Computed values

SrPtCuGa2 (P4/nmm) (+1% biaxial strain in the (001) plane) was studied in r2SCAN+D3(BJ)-ATM, where its cell volume per atom equals 19.2 Å³/atom.
CaMgHg2Zn3S7 (Cm) (pressure: 2 GPa) was studied in HSE06 hybrid DFT, where its cell volume per atom equals 22.6 Å³/atom.
CdMgS2 (I-42d) was studied in WC, where its cell volume per atom equals 24.0 Å³/atom.
Within PET-OMat-S (machine-learned potential), CaNb2S6 (C2/m) (uniaxial [100] strain of -2%) is found to have a cell volume per atom of 24.9 Å³/atom.
Within r2SCAN meta-GGA, BaPtGe2 (R-3m) is found to have a cell volume per atom of 23.6 Å³/atom.
Within PET-OMAD-S+D3(BJ) (machine-learned potential), ordered Cd0.5Zn0.5S (P3m1) (+2% biaxial strain parallel to (0001)) is found to have a cell volume per atom of 21.8 Å³/atom.
Within LAK, NbAgGe2 (P4/nmm) is found to have a cell volume per atom of 17.7 Å³/atom.
Ga2AlB2As5 (Cm) (-1% biaxial strain in the (010) plane) was studied in MACE-MPA-0 (machine-learned potential), where its cell volume per atom equals 19.2 Å³/atom.
CrCo2 (Pnma) was studied in HSE06 hybrid DFT, where its cell volume per atom equals 10.1 Å³/atom.
BeCu2ZrS4 (C2) was studied in HSE06 hybrid DFT, where its cell volume per atom equals 18.7 Å³/atom.
CdSbSe2Cl (C2/m) was studied in DFT (PBEsol), where its cell volume per atom equals 25.7 Å³/atom.
Within HSE06 hybrid DFT, chalcopyrite CdSiAs2 (-2.25% biaxial strain parallel to (100)) is found to have a cell volume per atom of 23.4 Å³/atom.
FeRh4ZnIn2 (P4/mmm) was studied in r2SCAN meta-GGA, where its cell volume per atom equals 14.9 Å³/atom.
Within r2SCAN+rVV10, TlH2N (P21/m) (+1% biaxial strain parallel to (001)) (remark: doubtful: a label or description may not fit the structure that was computed) is found to have a cell volume per atom of 13.4 Å³/atom.
Within GFN1-xTB (tight binding), CoTi2S4 (C2/m) (pressure: 6 GPa) (remark: doubtful: it relaxed to a cell whose proportions differ from the given one's by over 8%) is found to have a cell volume per atom of 14.4 Å³/atom.
TiCu2 (Cmcm) was studied in DFT (PBEsol), where its cell volume per atom equals 13.0 Å³/atom.
Within PET-OMAD-S (machine-learned potential), Li2Ba2AsBi (P-6m2) is found to have a cell volume per atom of 29.3 Å³/atom.
Within r2SCAN meta-GGA, karrooite (MgTi2O5) (-0.8% biaxial strain parallel to (010)) is found to have a cell volume per atom of 11.3 Å³/atom. When unstrained MgTi2O5 (Cmcm) is measured, the volume is 11.37 Å³/atom (diffraction).
Within r2SCAN meta-GGA, CdPd2Ag (Fm-3m) is found to have a cell volume per atom of 16.5 Å³/atom.
Fe2NiB2 (P4/mbm) was studied in DFT-LDA (remark: doubtful), where its cell volume per atom equals 8.0 Å³/atom.
Within r2SCAN meta-GGA, ordered ZnS0.5Se0.25Te0.25 (C2) is found to have a cell volume per atom of 22.4 Å³/atom.
ordered InSb0.2As0.8 (I4/mmm) (pressure: 1 GPa) was studied in DFT (PBEsol), where its cell volume per atom equals 23.3 Å³/atom.
Within DFT (PBEsol), Na2MnSiSe4 (P-4) is found to have a cell volume per atom of 25.4 Å³/atom.
AgHF2 (P63/mmc) (+0.8% biaxial strain parallel to (0001)) was studied in MACE-MPA-0 (machine-learned potential), where its cell volume per atom equals 15.3 Å³/atom.
GaAl2BN4 (P2/m) was studied in HSE06 hybrid DFT, where its cell volume per atom equals 8.1 Å³/atom.
Within rev-vdW-DF2, ordered Hf0.75Ti0.25Se2 (R-3m) (pressure: 6 GPa) is found to have a cell volume per atom of 21.8 Å³/atom.
KAlSe2 (I4/mcm) (+2.4% biaxial strain parallel to (001)) was studied in DFT (PBEsol), where its cell volume per atom equals 26.5 Å³/atom.
Within HSE03, La2Rh4FeSb3 (P-4m2) is found to have a cell volume per atom of 20.7 Å³/atom.
Nb2CSe2 (P-3m1) was studied in HSE06+D3(BJ), where its cell volume per atom equals 16.0 Å³/atom.
Within HSE06 hybrid DFT, RbCaSbCl6 (P312) is found to have a cell volume per atom of 34.7 Å³/atom.
Within MACE-MPA-0 (machine-learned potential), LiMgAl4 (F-43m) is found to have a cell volume per atom of 18.6 Å³/atom.
Within HSE06 hybrid DFT, SrHfGe2O6 (F-43m) is found to have a cell volume per atom of 12.0 Å³/atom.